First-principles data

SevenNet-l3i5 (machine-learned potential) predicts that hexagonal TiO₂ (titanium(IV) oxide) (No. 180) has a V/N of 20.2 Å³ per atom. In experiments on TiO2 (P42/mnm), the volume is 10.41 Å³/atom (diffraction).
rSCAN gives wurtzite gallium monoarsenide (No. 186) a V/N of 22.8 Å³ per atom. When GaAs (F-43m) is measured, the volume is 22.59 Å³/atom (diffraction).
revTPSS predicts that orthorhombic BAlAs₂ (No. 31) has a V/N of 17.9 Å³ per atom.
GGA-PBEsol gives tetragonal PbCaHf₂O₆ (No. 123) a V/N of 13.7 Å³ per atom.
r²SCAN predicts that hexagonal CaHgGeSe₃ (No. 174) has a V/N of 31.5 Å³ per atom.
PBE+D3(BJ) predicts that orthorhombic Ta₂NiS₅ (tantalum nickel sulfide) (No. 63) (+1% biaxial strain in the (010) plane) has a V/N of 19.2 Å³ per atom.
LDA predicts that monoclinic RhCo₃ (No. 11) (-4.5% biaxial strain in the (100) plane) has a V/N of 10.5 Å³ per atom.
GGA-PBEsol gives 4H-carborundum (No. 186) (-0.8% uniaxial strain along [0001]) a V/N of 10.3 Å³ per atom. Experiment gives unstrained SiC (R3m) a volume of 10.33 Å³/atom (diffraction).
GGA-PBE gives BaSrHfZrO6 (Pmmm) a V/N of 14.6 Å³ per atom.
CHGNet 0.3.0 (machine-learned potential) gives Zr2TiPtSi4 (Pm) (+1% biaxial strain in the (100) plane) a V/N of 16.7 Å³ per atom.
PET-OMat-S (machine-learned potential) predicts that rhombohedral ordered Mg₀.₅Zn₀.₅Se₀.₅Te₀.₅ (No. 160) has a V/N of 28.4 Å³ per atom.
GGA-PBEsol gives hexagonal Ti₃Al₃C₅ (No. 194) a V/N of 10.6 Å³ per atom.